DFT results

Formula & Space group & Case & Functional & Remark & Result & expt. \\
\hline
Hf₃MgPt₂ & #123 & - & HSE12s & - & N(E) within ~0.2 eV of E_F 0.587 states/eV per atom & - \\
Ag₂BaSi & #160 & - & r2SCAN meta-GGA & - & N(E) within ~0.2 eV of E_F 0.551 states/eV per atom; average Fermi velocity 4.231 10⁵ m/s & - \\
OSc₆ & #162 & -2.4% biaxial strain in the (0001) plane & MS1 & - & N(E) within ~0.2 eV of E_F 1.438 states/eV per atom; energy relative to the unstrained structure 13.71 meV atom⁻¹; mean in-plane normal stress in the tension-positive convention -3.789 GPa & - \\
Sc5Ni4Ga & P4/mmm & - & r2SCAN meta-GGA & doubtful & N(E) within ~0.2 eV of E_F 0.607 states/eV per atom & - \\
Au₈Rh & #139 & +1.5% uniaxial strain along [001] & r2SCAN meta-GGA & - & N(E) within ~0.2 eV of E_F 0.446 states/eV per atom; energy relative to the unstrained structure 0.182 meV atom⁻¹; uniaxial stress σ (positive in tension) 0.627 GPa & - \\
LuP₅Y₄ & #87 & +1% biaxial strain in the (001) plane & WC & - & N(E) within ~0.2 eV of E_F 0.111 states/eV per atom & - \\
Co₅CrCu₂ & #139 & - & DFT (PBEsol) & doubtful & N(E) within ~0.2 eV of E_F 1.277 states/eV per atom; spin polarization P close to the Fermi level -49.79 %; G_VRH 104.7 GPa; modulus of elasticity (Hill average) 269.1 GPa; single-crystal elastic constant C11 303.1 GPa; single-crystal elastic constant C12 171.5 GPa & - \\
O₄ScW & #65 & - & r²SCAN-L & - & N(E) within ~0.2 eV of E_F 0.308 states/eV per atom & - \\
Zr3TaIn2C2 & P3m1 & - & r²SCAN+rVV10 & - & N(E) within ~0.2 eV of E_F 0.333 states/eV per atom & - \\
NbSnTaTe₆ & #8 & - & rev-vdW-DF2 & doubtful & N(E) within ~0.2 eV of E_F 0.423 states/eV per atom & - \\
Se & Pm-3m & - & GW (G0W0@PBEsol) & - & N(E) within ~0.2 eV of E_F 0.465 states/eV per atom; average Fermi velocity 16.71 10⁵ m/s & - \\
L12 Pd₃Ti & #221 & - & r2SCAN meta-GGA & - & N(E) within ~0.2 eV of E_F 0.501 states/eV per atom; average Fermi velocity 2.273 10⁵ m/s & - \\
Co₂PdPt₄ & #107 & - & HSE06 hybrid DFT & - & N(E) within ~0.2 eV of E_F 0.542 states/eV per atom; spin polarization P close to the Fermi level -48.30 %; largest local spin magnetic moment μ_spin 2.423 μ_B & - \\
GePbTe₆ & #123 & - & r²SCAN+rVV10 & - & N(E) within ~0.2 eV of E_F 0.377 states/eV per atom & - \\
O₆PbRuTi₂ & #225 & at 8 GPa & DFT-LDA & - & N(E) within ~0.2 eV of E_F 0.402 states/eV per atom; spin polarization P close to the Fermi level -99.85 %; largest local spin magnetic moment μ_spin 3.062 μ_B & - \\
Fe7Pb & I4/mmm & - & optB86b-vdW & - & N(E) within ~0.2 eV of E_F 0.805 states/eV per atom; spin polarization P close to the Fermi level -17.52 %; largest local spin magnetic moment μ_spin 2.457 μ_B & - \\
InN₂Ti₇ & #225 & - & r2SCAN meta-GGA & - & N(E) within ~0.2 eV of E_F 1.039 states/eV per atom; G_VRH 67.20 GPa; modulus of elasticity (Hill average) 177.9 GPa; single-crystal elastic constant C11 253.9 GPa; single-crystal elastic constant C12 125.7 GPa; single-crystal elastic constant C44 69.35 GPa & - \\
CoNi₃ & #194 & - & PBEsol+SOC & - & N(E) within ~0.2 eV of E_F 1.522 states/eV per atom; largest local spin magnetic moment μ_spin 1.722 μ_B; maximum absolute m_orb over all atomic sites 0.082 μ_B & CoNi3 (alloy, Fm-3m): ordered moment 1.9 μB (for Co, neutron diffuse scattering) \\
Co₂PtSi₂Ti & #115 & - & rSCAN & - & N(E) within ~0.2 eV of E_F 0.980 states/eV per atom & - \\
Ga₂Ni₃Zn₃ & #47 & - & SOGGA11 & - & N(E) within ~0.2 eV of E_F 0.516 states/eV per atom & - \\
FeGa₅Nb & #123 & on the lattice of ZrFeGa5 & WC & - & N(E) within ~0.2 eV of E_F 0.525 states/eV per atom & - \\
AgCo2Cu2Al5 & C2/m & - & DFT-LDA & - & N(E) within ~0.2 eV of E_F 0.458 states/eV per atom & - \\
F₆FeNi & #148 & on the lattice of FePdF6 & DFT (PBEsol) & doubtful: the cells may be in different spin or electronic states, so their differences needn't come from the stated change & N(E) within ~0.2 eV of E_F 0.197 states/eV per atom; spin polarization P close to the Fermi level 76.85 % & - \\
CdCoFe & #194 & - & TM & - & N(E) within ~0.2 eV of E_F 1.024 states/eV per atom; spin polarization P close to the Fermi level -59.96 %; largest local spin magnetic moment μ_spin 2.826 μ_B & - \\
Tl4CsH5 & R-3m & - & r2SCAN meta-GGA & - & N(E) within ~0.2 eV of E_F 0.158 states/eV per atom & - \\
AlRu₅Ti₄ & #123 & - & r2SCAN meta-GGA & - & N(E) within ~0.2 eV of E_F 0.227 states/eV per atom & - \\
HfSeSnTe₃ & #6 & - & EV93 & - & N(E) within ~0.2 eV of E_F 0.232 states/eV per atom & - \\
MoNTa & #129 & -1% uniaxial strain along [001] & DFT-LDA & - & N(E) within ~0.2 eV of E_F 0.274 states/eV per atom & - \\
Au5Al & P4/mmm & - & DFT-LDA & - & N(E) within ~0.2 eV of E_F 0.276 states/eV per atom & - \\
LaMnGe & P4/nmm & +1% uniaxial strain along [001] & DFT (PBEsol) & - & N(E) within ~0.2 eV of E_F 0.801 states/eV per atom; spin polarization P close to the Fermi level -70.38 %; largest local spin magnetic moment μ_spin 2.009 μ_B; magnetocrystalline anisotropy energy (positive for an easy axis) 0.206 meV atom⁻¹; MAE density (easy axis if positive) 1.613 MJ/m³; orbital magnetic moment μ_L of the most magnetic species 0.015 μ_B & unstrained LaMnGe (P4/nmm): ordered moment 3.58 μB (for Mn, 2 K, neutron powder diffraction) \\
BaRh3Zn2 & P6/mmm & -2.4% biaxial strain in the (0001) plane & HSE06 hybrid DFT & doubtful: the average over energy may be far from the value at the Fermi level itself, and can even change the other way & N(E) within ~0.2 eV of E_F 0.403 states/eV per atom & - \\
CuInIrTi & #216 & +1.6% biaxial strain in the (111) plane, other dimensions held & vdW-DF3-opt1 & - & N(E) within ~0.2 eV of E_F 0.866 states/eV per atom; average Fermi velocity 2.837 10⁵ m/s & - \\